DFT results

rhombohedral La$_5$C (space group R$\bar{3}$m) by HSE06+D3(BJ) => calculated band gap 0.0 eV
Y2Mn2Ga (space group Cmmm) by r²SCAN => calculated band gap 0.0 eV
cubic Zr$_3$GeO$_8$ (space group P$\bar{4}$3m) by GW (G0W0@LDA) => calculated band gap 5.7 eV
cubic YGa$_3$ (space group Pm$\bar{3}$m) by SCAN => calculated band gap 0.0 eV
tetragonal Hg$_4$SSe$_2$Te (space group I$\bar{4}$2m) by HISS+SOC => calculated band gap 0.2 eV
tetragonal ScRhAg$_2$ (space group I4/mmm) by HSE06 => calculated band gap 0.0 eV
Ruddlesden-Popper Ba2SnO4 (space group I4/mmm), +4.5% uniaxial strain along [100], other dimensions held by GLLB-SC => calculated band gap 4.9 eV
La2TiO5 (space group Cmcm) by HSE06 => calculated band gap 4.7 eV
rhombohedral Sb$_4$GaPAs$_4$ (space group R3m), at the lattice parameters of In$_4$GaPAs$_4$ by BEEF-vdW => calculated band gap 0.0 eV
BaZrO3 (space group Imma) by HSE06 => calculated band gap 4.7 eV [observed: BaZrO3 (Pm-3m): band gap = 5.02 eV (powder, diffuse reflectance)]
HgScAu2Si2 (space group P-6m2) by M06-SX => calculated band gap 0.0 eV
rhombohedral CsTl$_2$InCl$_6$ (space group R3) by HSE06 => calculated band gap 4.7 eV
tetragonal Cs$_3$Au$_2$I (space group P4/mmm) by N12-SX => calculated band gap 2.1 eV
tetragonal Ti$_4$GeSi$_7$ (space group P4mm), at the lattice parameters of W$_4$GeSi$_7$ by HSE06 => calculated band gap 0.0 eV
tetragonal Ca$_2$RuZnO$_6$ (space group I4/m), at the lattice parameters of Sr$_2$RuZnO$_6$ by PBEsol+SOC => calculated band gap 0.0 eV
AlGa2PAs2 (space group I-4m2) by DSH => calculated band gap 2.3 eV
tetragonal Mg$_3$Zn$_2$Sn (space group P4/mmm) by HSE06 => calculated band gap 0.0 eV
KBa2InBr6 (space group R3) by HSE06 => calculated band gap 4.5 eV
hexagonal-diamond germanium (space group P6$_3$/mmc) by HSE06 => calculated band gap 0.4 eV
Tl2GeS (space group I-42d) by SG4 => calculated band gap 0.0 eV
orthorhombic W$_3$RhAl$_4$ (space group Cmmm) by HSE06 => calculated band gap 0.0 eV
HfAg (space group Pmma) by HSE06 => calculated band gap 0.0 eV
tetragonal Ta$_4$ON (space group I$\bar{4}$m2) by MS0 => calculated band gap 0.0 eV
orthorhombic SnGe$_5$Si$_2$ (space group Cmm2), (001) in-plane biaxial strain of +3% by HISS+SOC (remark: doubtful) => calculated band gap 0.4 eV